| Formula | Symmetry | Case | Theory | Remark | Result | experimental value |
|---|---|---|---|---|---|---|
| (100)-oriented In₅As₄Sb surface | I4̄m2, No. 119 | 6.6 Å film | GGA-PBEsol | - | VBM depth below vacuum 4.7 eV | - |
| zinc-blende AlP | F-43m | (110) surface, 9.7 Å film | SevenNet-l3i5 (machine-learned potential) | - | surface energy γ 0.9 J m⁻² | - |
| Mn₃Fe₃Si₂ | P6̄m2, No. 187 | gallium substitutional on silicon (Ga(Si)) (site 1 of 2), 25% Ga | revPBE | - | density of electronic states g(E) within roughly 0.4 eV on either side of the Fermi level 0.970 states/eV per atom; spin polarization P close to the Fermi level 6.49 %; total spin moment per cell 18.87 μ_B; maximum local spin moment 1.701 μ_B | - |
| Ga5N2P2As | R3m | neutral P vacancy (site 2 of 2), 40-atom cell, from the pure elements | GGA-PBE | doubtful: it includes the strain energy of another functional's geometry | ΔE_f 2.2 eV | - |
| (110)-oriented ZrCu₂Cd surface | Fm3̄m, No. 225 | 9.1 Å film | PW91 | - | theoretical band gap 0.0 eV | - |
| LuLaTe6 | Amm2 | - | MACE-MPA-0 (machine-learned potential) | doubtful: it includes the strain energy of another functional's geometry | ΔE_f -1.0 eV per atom | - |
| Cd₂HgS₃ | P3m1, No. 156 | - | PET-OMat-S (machine-learned potential) | - | volume 26 A^3/atom | - |
| PbF₄ | I4/mmm, No. 139 | sheet, 2 layers | LDA | - | CBM depth below vacuum 8.8 eV | - |
| (101̄1)-oriented ilmenite NaSbO₃ surface | - | 9.0 Å film | r²SCAN | - | VBM depth below vacuum 6.6 eV | - |
| (010)-oriented orthorhombic PtSi surface | - | 3.6 Å film | GGA-PBE | - | density of electronic states g(E) within roughly 0.2 eV on either side of the Fermi level 0.609 states/eV per atom | - |
| SnSSe | P3m1, No. 156 | phosphorus substitutional on selenium (P(Se)) (site 2 of 3), 1 in 12 | PBEsol+D3(BJ) | - | theoretical largest eigenvalue gap in the neighborhood of the Fermi level 0.413 eV; theoretical E_gap (HOMO-LUMO) 0.000 eV | SnSSe (alloy, P-3m1): band gap = 1.59 eV (nanostructure, diffuse reflectance) |
| Fe2PtPd | I4/mmm | (100) surface, 7.6 Å film | GGA-PBEsol | - | workfunction 4.9 eV | - |
| In₂TeSe | P6₃mc, No. 186 | - | MACE-MPA-0+D3(BJ) (machine-learned potential) | - | incompressibility 25 GPa | - |
| LuTlSe₂ | R3̄m, No. 166 | neutral interstitial oxygen (Oᵢ), 28-atom cell, from the pure elements | GGA-PBEsol | - | ΔE_f -1.3 eV | - |
| orthorhombic CuS | Cmcm | (001) surface, 13.7 Å film | GGA-PBE | - | workfunction 3.8 eV | - |
| (112̄0)-oriented MgCdSSe surface | P3m1, No. 156 | 8.3 Å film | MACE-MPA-0 (machine-learned potential) | - | surface energy γ 0.3 J m⁻² | - |
| L12 Fe3Ni | Pm-3m | - | GGA-PBEsol | doubtful | ΔH_mix from the Fm3̄m end members Fe and Ni 7.627 meV/atom | - |
| HfZrTi₆N₈ | P2/m, No. 10 | - | optB88-vdW | - | density of electronic states g(E) within roughly 0.4 eV on either side of the Fermi level 0.414 states/eV per atom; formation energy referenced to the R3̄m phases of ZrTi₃N₄ and HfTi₃N₄ 1.252 meV/atom | - |
| (001)-oriented rutile SnO₂ surface | - | 6.4 Å film | PET-OMat-S (machine-learned potential) | - | surface energy γ 1.6 J m⁻² | - |
| WAu₇ | Im3̄m, No. 229 | - | r²SCAN | - | volume 17 A^3/atom | - |
| (112̄0)-oriented MgHgZn₂S₄ surface | P3m1, No. 156 | 9.8 Å film | GGA-PBEsol | - | CBM depth below vacuum 4.2 eV | - |
| ZnS | I4̄m2, No. 119 | neutral zinc monovacancy (V(Zn)), under -1.2% of biaxial strain in the (001) plane, 32-atom cell | GGA-PBE | - | mean outward relaxation of the nearest neighbours around the defect -0.050 angstrom; greatest distance moved by any host atom 0.079 angstrom | - |
| Hf₃CN₂ | I4/mmm, No. 139 | neutral interstitial oxygen (Oᵢ), 30-atom cell, from the pure elements | r²SCAN+D3(BJ) | - | ΔE_f 0.1 eV | - |
| W₄Te₅Se₃ | - | sheet | PET-MAD-S 1.6+D3(BJ) (machine-learned potential) | - | mixing energy relative to isostructural WTe₂ and WSe₂ sheets -7.467 meV/atom | - |
| GeSi9 | R3m | neutral Si vacancy (site 1 of 9), 30-atom cell | GGA-PBEsol | - | theoretical E_gap (HOMO-LUMO) 0.000 eV | - |
| inverse perovskite Ca₃PbO | - | nitrogen substitutional on oxygen (N(O)), 1 in 7 | SevenNet-0 (machine-learned potential) | - | substitution energy 3.6 eV | - |
| anatase TiO2 | I41/amd | (110) surface, 5.3 Å film | PBEsol+U | - | CBM depth below vacuum 4.0 eV | TiO2 (anatase, I41/amd): electron affinity = 3.9 eV |
| (110)-oriented cubic GaN surface | - | 8.0 Å film | LAK | doubtful: it includes the strain energy of another functional's geometry | surface energy γ 1.9 J m⁻² | - |
| (001)-oriented Ag surface | - | 16.0 Å film | LDA | - | surface energy γ 1.3 J m⁻² | Ag (Fm-3m): mean surface energy = 1.13 J/m² (solid-vapor interface) |
| (110)-oriented rock-salt SrTe surface | Fm3̄m, No. 225 | 11.9 Å film | GGA-PBE | - | surface energy γ 0.6 J m⁻² | - |
| InGa₃Se₃S | P3m1, No. 156 | - | PBE+D3(BJ) | - | lattice parameter along the a axis 3.787 angstrom; lattice constant c 16.04 angstrom | - |
| In₂Ga₄AsSb₅ | Pm, No. 6 | - | r²SCAN | - | lattice parameter along the a axis 7.587 angstrom; b-axis length 4.387 angstrom; lattice constant c 10.78 angstrom; interaxial angle β in the conventional cell 90.05 deg | - |